DFT results

Compound & Space group & Functional & Remark & Volume per atom [Å³ per atom] & observed \\
\hline
TiO$_2$ & P4$_2$/nmc & rigid-ion Morse (force field) & doubtful: it relaxed to a cell whose proportions differ from the given one's by over 8% & 11.5 & TiO2 (P42/mnm): volume = 10.39 Å³/atom (diffraction) \\
ordered Ge$_{0.4}$Si$_{0.6}$ & C2/m & PET-MAD-S 1.6 (machine-learned potential) & - & 21.1 & - \\